DFT results

compound	symmetry	system	theory	remark	result	lab value
rocksalt PbTe	Fm-3m, No. 225	-	DFT (PBEsol)	-	bulk modulus 45 GPa	bulk modulus = 40.85 GPa (rock salt, single crystal, from stiffness constants)
ordered W0.5Mo0.5Se2	P-6m2, No. 187	-2.4% isotropic strain within the (0001) plane	GFN1-xTB (tight binding)	doubtful: it relaxed to a cell whose proportions differ from the given one's by over 8%	calculated smallest direct gap 1.548 eV	unstrained W0.5Mo0.5Se2 (alloy, P63/mmc): smallest direct gap = 1.56 eV (optical absorption at room temperature)
HfSn2S5Se	-	sheet, under an in-plane biaxial strain of -2.4%	DFT (PBEsol)	-	calculated band gap 0.46 eV	-
ordered Sn0.75Si0.25C	P-43m, No. 215	+0.5% isotropic strain within the (001) plane	RPBE	-	hole mass (harmonic mean over directions) 0.500 m_e; energy relative to the unstrained cell 0.601 meV/atom; mean in-plane stress, positive in tension 1.264 GPa	-
ordered Si0.25Ge0.75	P3m1, No. 156	+0.75% isotropic strain within the (0001) plane	DFT-LDA	-	energy relative to the unstrained cell 1.450 meV/atom; mean in-plane stress, positive in tension 1.419 GPa	-
PtNi3GeSi3	Pm, No. 6	+0.8% isotropic strain within the (001) plane	DFT (PBE)	-	density of states within about 0.2 eV of the Fermi level 0.315 states/eV per atom; energy relative to the unstrained cell 1.216 meV/atom; mean in-plane stress, positive in tension 1.909 GPa	-
Ca6As2Cl3Br3	P-4m2, No. 115	-	PET-OMAD-S (machine-learned potential)	-	elastic constant C44 18.29 GPa	-
BaSrFeBiO6	F-43m, No. 216	uniaxial [110] strain of +1%	vdW-DF-cx	not the ground state	net moment 0.30 μB/atom	-
Y2Al3BN6	Cm, No. 8	-	r2SCAN meta-GGA	-	calculated smallest direct gap 2.679 eV	-
ordered InSe0.5S0.5	P-6m2, No. 187	P-6m2-ordered, unlike-pair fraction 0%	PET-OMat-S+D3(BJ) (machine-learned potential)	-	energy of formation -0.54 eV/atom	-
calcium tin zinc oxide (CaSnZnO3)	P4mm, No. 99	-	DFT-LDA	doubtful: the gap is so narrow that the bands may be crossed or inverted	calculated smallest direct gap 0.497 eV	-
BiSbSeTe2	R3m, No. 160	+1.5% (0001) biaxial strain, out-of-plane dimension fixed	PBE+D3(BJ)	-	lowest optical phonon at the zone centre (negative if imaginary) 42.63 cm⁻¹	-